Ga2HgSe2Si2 in #166 by HSE06 with spin-orbit coupling where it matters, over all directions -> conduction-band effective mass 0.30 m0
TaRuP (tantalum ruthenium phosphide) in #216 by r2SCAN, without spin-orbit coupling, over all directions -> conduction-band effective mass 0.31 m0
Li2TiS3 (lithium titanium sulfide) in #12 by HSE06 with spin-orbit coupling where it matters, over all directions -> conduction-band effective mass 0.96 m0
As2Br2In2Zn in #31 by r2SCAN, without spin-orbit coupling -> conduction-band effective mass 0.16 m0
BiClHfO4Pb in #14 by r2SCAN+rVV10, without spin-orbit coupling, over all directions -> conduction-band effective mass 0.34 m0
GeS2Sn in #31 by r2SCAN, over all directions -> conduction-band effective mass 0.30 m0
CaGa2O4 (calcium gallium oxide) in #227 by HSE06 with spin-orbit coupling where it matters -> conduction-band effective mass 0.33 m0
AlGe2Te in P-3m1, carriers: both by HSE06 with spin-orbit coupling where it matters, over all directions -> conduction-band effective mass 0.16 m0
HfSn2S4 in C2/m by HSE06 with spin-orbit coupling where it matters, over all directions -> conduction-band effective mass 0.56 m0
KNbSe2 (potassium niobium selenide) in #194 by HSE06 with spin-orbit coupling where it matters, over all directions -> conduction-band effective mass 0.77 m0
COSc2 in #166 by HSE06 with spin-orbit coupling where it matters, over all directions -> conduction-band effective mass 0.25 m0
ZnSnO2 (zinc tin oxide) in #36 by r2SCAN+rVV10, without spin-orbit coupling, over all directions -> conduction-band effective mass 0.49 m0
LiBeSb in F-43m by HSE06 with spin-orbit coupling where it matters -> conduction-band effective mass 0.43 m0
2H-BaNiO3 by r2SCAN+U+rVV10, without spin-orbit coupling, over all directions -> conduction-band effective mass 2.02 m0
Mg2ZnAs2 (magnesium zinc arsenide) in #43, carriers: both by HSE06 with spin-orbit coupling where it matters, over all directions -> conduction-band effective mass 0.31 m0
HfOS in #87, carriers: electrons by HSE06 with spin-orbit coupling where it matters, over all directions -> conduction-band effective mass 1.12 m0
SrTa2O6 in P4/mmm, carriers: electrons by HSE06 with spin-orbit coupling where it matters, over all directions -> conduction-band effective mass 0.44 m0
LuCl3 (lutetium chloride) in #167 by r2SCAN, without spin-orbit coupling, over all directions -> conduction-band effective mass 0.92 m0
SnTe3O8 in Ia-3 by r2SCAN, over all directions -> conduction-band effective mass 1.17 m0
PdS2 (palladium sulfide) in #166 by r2SCAN+rVV10, without spin-orbit coupling, over all directions -> conduction-band effective mass 0.48 m0
CsZnInAs2 (cesium zinc indium arsenide) in #62, carriers: electrons by HSE06 with spin-orbit coupling where it matters, over all directions -> conduction-band effective mass 0.07 m0
HgGa2Si6Se2 in R-3m by HSE06 with spin-orbit coupling where it matters, over all directions -> conduction-band effective mass 0.34 m0
AsInLiPZn in #25 by HSE06 with spin-orbit coupling where it matters -> conduction-band effective mass 0.10 m0
Mg4HfN4 (magnesium hafnium nitride) in #82 by r2SCAN, without spin-orbit coupling, over all directions -> conduction-band effective mass 0.43 m0
GeNiZr half-Heusler by HSE06 with spin-orbit coupling where it matters, over all directions -> conduction-band effective mass 0.50 m0
ScAl3C3 (scandium aluminum carbide) in #194 by HSE06 with spin-orbit coupling where it matters, over all directions -> conduction-band effective mass 0.37 m0
wurtzite InN by HSE06 with spin-orbit coupling where it matters, over all directions -> conduction-band effective mass 0.08 m0 [observed: electron mass 0.07 m_e (wurtzite, band-edge, recommended value)]
Ca3Lu2Si3O12 in Ia-3d by r2SCAN, without spin-orbit coupling, over all directions -> conduction-band effective mass 0.65 m0
NdCrSe3 in Pnma by r2SCAN, over all directions -> conduction-band effective mass 0.49 m0
Bi2Te3 in R-3m by HSE06 with spin-orbit coupling where it matters, over all directions -> conduction-band effective mass 0.12 m0 [observed: electron mass 0.58 m_e (tetradymite, density-of-states)]
Bi2S3 (bismuth sulfide) in #11 by HSE06 with spin-orbit coupling where it matters -> conduction-band effective mass 0.37 m0 [observed: Bi2S3 (Pnma): electron mass 0.76 m_e (polycrystal, 3.4e+19 carriers per cm³, 295 K)]
GeN2Zn in #26 by HSE06 with spin-orbit coupling where it matters, over all directions -> conduction-band effective mass 0.22 m0